{"formula": "In2SbGa6Al3P12", "sg": "C2", "xc": "PET-OMAD-S (machine-learned potential)", "volume per atom [Å³/atom]": 21.6}
{"formula": "tetragonal Cs2SnBrClI4", "sg": "No. 107", "xc": "r2SCAN", "volume per atom [Å³/atom]": 42.7}
{"formula": "alpha-Sn", "sg": "Fd-3m", "xc": "PW91", "volume per atom [Å³/atom]": 37.2, "experiment": "volume = 34.19 Å³/atom (diffraction)"}
{"formula": "ThSiO4", "sg": "I41/amd", "xc": "MACE-MPA-0 (machine-learned potential)", "volume per atom [Å³/atom]": 13.8, "experiment": "volume = 13.45 Å³/atom (diffraction)"}